First-principles data

Y2NiSnSe6 [Pmc21] by r²SCAN+rVV10 → volume per atom 25.6 Å³ per atom
MnPd2Al2 [I4mm] by DFT (r2SCAN) → B0 133 GPa
Fe5Rh8Si3 [Pm-3m, #221] by DFT (r2SCAN) (remark: the magnetic order is undecided) → net magnetization 1.33 μB/atom
Ba3BiO6 [P21/c] by DFT (r2SCAN) → elastic shear modulus 27 GPa, modulus of elasticity 73 GPa
VSi4C5 [I-4, #82] by DFT-PBEsol → mass per unit volume 3.49 g/cm³, energy relative to the most stable decomposition products 299 meV/atom, N(EF) 0.36 per eV per atom
Al2VO4 [R-3m, #166] by DFT (r2SCAN) (remark: the magnetic order is undecided) → max. atomic moment 2.07 μB, μ_0M_s 0.00 T, magnitude of the spin polarization at the Fermi level 0.00 %
CsBH4 [F-43m] by diffusion Monte Carlo on cohesion (with LDA's fixed nodes) → atomisation energy per atom calculated with diffusion QMC 3.17 eV atom⁻¹
FrWCl7 [P21, #4] by DFT (r2SCAN) (remark: without spin-orbit coupling) → theoretical bandgap 0.06 eV
ErZrSbO5 [P2/c, #13] by DFT (r2SCAN) → volume per atom 14.1 Å³ per atom
Al2SnAs2 [P3, #143] by r²SCAN+rVV10 → volume per atom 25.5 Å³ per atom
SrPb3YbSnTe6 [P3m1, #156] by hybrid DFT (HSE06) → theoretical bandgap 1.21 eV
Fe3Ge [Fm-3m, #225] by DFT (r2SCAN) → volume per atom 11.9 Å³ per atom; vs experimental value: Fe3Ge (P63/mmc): volume 12.21 Å³/atom (diffraction)
V2OSe2 [I4/mmm, #139] by DFT (r2SCAN) → max. atomic moment 1.27 μB, μ_0M_s 0.00 T, magnitude of the spin polarization at the Fermi level 0.00 %, energy of the lowest non-ferromagnetic order relative to the ferromagnetic state -36 meV per magnetic atom
wurtzite BeSe by DFT (r2SCAN) → volume per atom 17.2 Å³ per atom
Sr2TiVN4 [P4mm, #99] by DFT (r2SCAN) → elastic shear modulus 45 GPa, modulus of elasticity 121 GPa
AuGeP [Cc, #9] by AFQMC on cohesion (with the RPA's size correction) → AFQMC cohesive energy 3.79 eV atom⁻¹, ratio of the correlation contribution to the total cohesive energy 61 %
SrBiCoSbO6 [R3] by r²SCAN+U → formation energy -1.91 eV atom⁻¹
Sc4Ni2In3Si [Amm2, #38] by DFT (r2SCAN) → formation energy -0.60 eV atom⁻¹
Na2Mn3SiO6 [P31m, #157] by r²SCAN+U → magnetisation μ₀M with spins free to rotate 0.00 T, net magnetisation per magnetic atom with non-collinear spins allowed 0.00 μB
GaSi5 [Imm2, #44] by DFT (r2SCAN) → formation energy 0.10 eV atom⁻¹
Mg2NbN3 [Ccc2, #37] by DD-r²SCANH with spin-orbit coupling → lowest direct band-to-band transition energy minus band gap in DD-r2SCANH 0.32 eV
CaMn4C4 [I4/m], (100) surface by DFT (r2SCAN) → work function φ 2.25 eV
TaTc3O12 [Im-3m, #229] by PBEsol+DMFT at 600 K → magnetic-ion contribution to the states at the poorer edge of the DMFT gap (0 if there is no gap or a wide band sets it) 0.00 %
CdGaAsO [P-3, #147] by r²SCAN+rVV10 → mass per unit volume 5.32 g/cm³, energy relative to the most stable decomposition products 88 meV/atom, energy of cohesion 3.51 eV atom⁻¹
Bi2SbSe5 [C2/m, #12] by DFT (r2SCAN) → theoretical direct band gap 1.19 eV
ScZrTa4C4 [R-3m], (10-17) surface by DFT (r2SCAN) → work function φ 3.79 eV
BiCd2Cl7 [P21, #4] by rev-vdW-DF2 → volume per atom 30.4 Å³ per atom
Li3SrGaSe4 [Pnma, #62] by DFT (r2SCAN) → theoretical bandgap 2.69 eV
Mn2Co3Ir [P-3m1, #164] by DFT (r2SCAN) → formation energy -0.19 eV atom⁻¹
BeAlB [F-43m, #216] by DFT (r2SCAN) → mass per unit volume 2.57 g/cm³, energy relative to the most stable decomposition products -35 meV/atom, energy of cohesion 4.62 eV atom⁻¹, N(EF) 0.01 per eV per atom
GdScO3 [Pnma] by hybrid DFT (HSE06) → theoretical bandgap 6.18 eV
LiScRhBi [F-43m] by DFT-PBEsol → elastic shear modulus 46 GPa, modulus of elasticity 119 GPa